Simulation summary

Task: estimate the r2SCAN+rVV10 result for CuCrAs2S6 (No. 14) (remark: the magnetic order is undecided).
Answer: largest atomic moment 2.75 μB, magnetisation 0.17 T and lead of parallel spins over the best other order 0.0 meV per magnetic atom

Q: What does r2SCAN+U give for Ca3NiV12O32 (No. 12) (remark: the magnetic order is undecided)?
A: The largest atomic moment is 1.72 μB, the magnetisation is 0.04 T and the lead of parallel spins over the best other order is -3 meV per magnetic atom.

Task: estimate the r2SCAN meta-GGA result for La2IrGe2 (No. 12) (remark: the magnetic order is undecided).
Answer: largest atomic moment 0.18 μB, magnetisation 0.00 T, size of the spin polarisation at Fermi level 0.00 % and lead of parallel spins over the best other order -4 meV per magnetic atom

Task: estimate the r2SCAN meta-GGA result for NdCo4Ga (No. 191) (remark: 4f moments left out).
Answer: largest atomic moment 1.81 μB, magnetisation 0.00 T, size of the spin polarisation at Fermi level 0.00 % and lead of parallel spins over the best other order -17 meV per magnetic atom
In the lab, NdCo4Ga (alloy, P6/mmm) shows a saturation moment per atom of 1.117 μB (4 K, magnetisation to 9 T). In the lab, NdCo4Ga (alloy, P6/mmm) shows an ordered moment of 3 μB (for Nd, 2 K, powder neutron diffraction).

Q: What does r2SCAN meta-GGA give for Cu16Zn7MnSn8S32 (No. 82) (remark: the magnetic order is undecided)?
A: The largest atomic moment is 4.12 μB, the magnetisation is 0.05 T and the lead of parallel spins over the best other order is 0.0 meV per magnetic atom.

Task: estimate the r2SCAN meta-GGA result for ZrMoMn (No. 74).
Answer: largest atomic moment 2.75 μB, magnetisation 0.00 T, size of the spin polarisation at Fermi level 0.00 % and lead of parallel spins over the best other order -74 meV per magnetic atom

Task: estimate the r2SCAN meta-GGA result for AgHf8Ti15O48 (No. 8) (remark: the magnetic order is undecided).
Answer: largest atomic moment 0.36 μB, magnetisation 0.01 T and lead of parallel spins over the best other order 0.0 meV per magnetic atom

Q: What does r2SCAN+U+rVV10 give for CuMgP2O7 (No. 2)?
A: The largest atomic moment is 0.77 μB, the magnetisation is 0.00 T and the lead of parallel spins over the best other order is -6 meV per magnetic atom.

Q: What does r2SCAN meta-GGA give for Np2Ni3Si5 (No. 72)?
A: The largest atomic moment is 3.50 μB, the magnetisation is 0.00 T, the size of the spin polarisation at Fermi level is 0.00 % and the lead of parallel spins over the best other order is -5 meV per magnetic atom.

Task: estimate the r2SCAN meta-GGA result for Sc2VRe3 (No. 166) (remark: the magnetic order is undecided).
Answer: largest atomic moment 0.21 μB, magnetisation 0.02 T, size of the spin polarisation at Fermi level 4 % and lead of parallel spins over the best other order 2 meV per magnetic atom

Q: What does r2SCAN meta-GGA give for Zr3In2N (P4132) (remark: the magnetic order is undecided)?
A: The largest atomic moment is 0.06 μB, the magnetisation is 0.05 T, the size of the spin polarisation at Fermi level is 37 % and the lead of parallel spins over the best other order is 2 meV per magnetic atom.

Task: estimate the r2SCAN+rVV10 result for Ce2CuGe3 (No. 187).
Answer: largest atomic moment 0.91 μB, magnetisation 0.00 T, size of the spin polarisation at Fermi level 0.00 % and lead of parallel spins over the best other order -6 meV per magnetic atom

Q: What does r2SCAN+rVV10 give for Sm16MoZn7Sb32 (No. 121) (remark: 4f moments left out; the magnetic order is undecided)?
A: The largest atomic moment is 0.68 μB, the magnetisation is 0.01 T, the size of the spin polarisation at Fermi level is 21 % and the lead of parallel spins over the best other order is 2 meV per magnetic atom.

Task: estimate the HSE06 hybrid DFT result for VMo2O6 (P42/mnm).
Answer: largest atomic moment 1.44 μB, magnetisation 0.00 T and lead of parallel spins over the best other order -11 meV per magnetic atom

Task: estimate the r2SCAN meta-GGA result for Ba3LaMn2O8 (No. 38) (remark: the magnetic order is undecided).
Answer: largest atomic moment 2.99 μB, magnetisation 0.40 T, size of the spin polarisation at Fermi level 100 % and lead of parallel spins over the best other order 1 meV per magnetic atom

Task: estimate the r2SCAN+rVV10 result for DyScSb (No. 129) (remark: 4f moments left out; the magnetic order is undecided).
Answer: largest atomic moment 0.28 μB, magnetisation 0.05 T, size of the spin polarisation at Fermi level 25 % and lead of parallel spins over the best other order 1 meV per magnetic atom